Computed values

Formula & Space group & Case & measured & Theory & Result \\
\hline
LiCaBi (100) surface & Pnma, no. 62 & 15.4 Å film & - & rMS-RPBEl & theoretical minimum direct band gap 0.598 eV \\
Pb$_3$CdS$_4$ (100) surface & Imm2, no. 44 & 4.1 Å film & - & r2SCAN+rVV10 & theoretical minimum direct band gap 2.534 eV \\
RaAg$_2$SnS$_4$ (010) surface & I222, no. 23 & 10.8 Å film & - & HSE06 & theoretical minimum direct band gap 2.321 eV \\
Hf$_2$ZrS$_4$Se$_2$ & Cm, no. 8 & 2D slab, 2 layers & - & HSE06+D3 & theoretical minimum direct band gap 1.658 eV; hole effective mass m$_h$* harmonically averaged over directions 0.238 mₑ \\
beta-triberyllium dinitride & - & - & Be3N2 (Ia-3): band gap 3.8 eV (film, ellipsometry) & HSE06 & theoretical minimum direct band gap 6.192 eV \\
BaSrZnP2 & Cmc21 & - & - & HSE06 & theoretical minimum direct band gap 1.480 eV \\
ordered Hf$_{0.8}$Zr$_{0.2}$S$_{1.6}$Te$_{0.4}$ & C2/m, no. 12 & - & - & HSE06+D3 & theoretical minimum direct band gap 0.694 eV \\
BaTiO3 & C2/m & (001) surface, 12.1 Å film & bulk BaTiO3 (tetragonal, P4mm): smallest direct gap 3.05 eV (single crystal, 298 K, from k^2 extrapolation, optical absorption edge) & HISS & theoretical minimum direct band gap 5.921 eV \\
ordered PtS$_{1.5}$Se$_{0.5}$ & Cm, no. 8 & 2D slab, 1 layer & - & r2SCAN-L & theoretical minimum direct band gap 1.907 eV \\
chlorothiodithiazyl chloride & P2$_1$, no. 4 & - & - & vdW-DF-cx & theoretical minimum direct band gap 2.043 eV \\
Bi3SbS2Te4 & Pm & - & - & HISS & theoretical minimum direct band gap 0.934 eV \\
Sb$_3$AsS$_6$ & Pmc2$_1$, no. 26 & 2D slab, 2 layers & - & rVV10 & theoretical minimum direct band gap 1.003 eV \\
In2Ga2STe3 & R3m & (11-20) surface, 4.1 Å film & - & r2SCAN & theoretical minimum direct band gap 0.890 eV \\
TaMo3ReS10 & Cm & sheet, 2 layers & - & HSE12s & theoretical minimum direct band gap 1.112 eV \\
AgBSe$_2$ & - & (110)-oriented film, about 8 Å thick (on the ordered crystal's own axes) & - & sX-LDA & theoretical minimum direct band gap 2.304 eV \\
ordered Ge$_{0.25}$Si$_{0.75}$ (001) surface & Pmmn, no. 59 & 16.4 Å film, hydrogen-capped & - & HSE12 & theoretical minimum direct band gap 1.755 eV \\
CsAuSe$_2$S & C2/c, no. 15 & - & - & PBEsol & theoretical minimum direct band gap 1.342 eV \\
YInI$_6$ & C2, no. 5 & 2D slab, 3 layers & - & LDA & theoretical minimum direct band gap 1.624 eV \\
CaFeCoC$_2$ (100) surface & I$\bar{4}$m2, no. 119 & 6.8 Å film & - & HSE06 & theoretical minimum direct band gap 0.281 eV \\
Li2BaAs2 & I4/mmm & (100) surface, 9.0 Å film & - & HSE03 & theoretical minimum direct band gap 0.631 eV \\
FrZnBi (11$\bar{2}$0) surface & P$\bar{6}$m2, no. 187 & 7.0 Å film & - & optPBE-vdW & theoretical minimum direct band gap 0.548 eV \\
AuGaTe$_2$ & Ibam, no. 72 & 2D slab, 2 layers & - & PBEsol+D3 & theoretical minimum direct band gap 0.546 eV \\
TlNbOF$_4$ (100) surface & C2, no. 5 & 13.9 Å film & - & HLE16 & theoretical minimum direct band gap 3.337 eV \\
RhAsP & P2$_1$/c, no. 14 & - & - & r2SCAN & theoretical minimum direct band gap 0.708 eV \\
CsKPdH$_4$ (100) surface & I$\bar{4}$m2, no. 119 & 12.1 Å film & - & PBEsol & theoretical minimum direct band gap 2.678 eV \\
ordered Cs$_{1.5}$Rb$_{0.5}$NaAs & P3m1, no. 156 & - & - & HSE06 & theoretical minimum direct band gap 0.827 eV \\
barium chromate(VI) & I4$_1$/amd, no. 141 & (110) surface, 11.1 Å film & bulk BaCrO4 (Pnma): band gap 2.63 eV & SCAN+rVV10 & theoretical minimum direct band gap 2.774 eV \\
AgPS (100) surface & Pnma, no. 62 & 11.8 Å film & - & HSE06 & theoretical minimum direct band gap 1.073 eV \\
GaAlNAs (110) surface & Pmn2$_1$, no. 31 & 12.6 Å film & - & HSE06 & theoretical minimum direct band gap 0.812 eV \\
MgIn$_2$Po$_4$ (101) surface & I$\bar{4}$2m, no. 121 & 17.1 Å film & - & LDA & theoretical minimum direct band gap 0.390 eV \\
kermesite (antimony oxysulfide) & - & 2D slab, 2 layers & - & HSE06+D3(BJ) & theoretical minimum direct band gap 2.390 eV \\
InPbClI$_2$ & Cmcm, no. 63 & - & - & GW (G₀W₀@r2SCAN) & theoretical minimum direct band gap 3.119 eV \\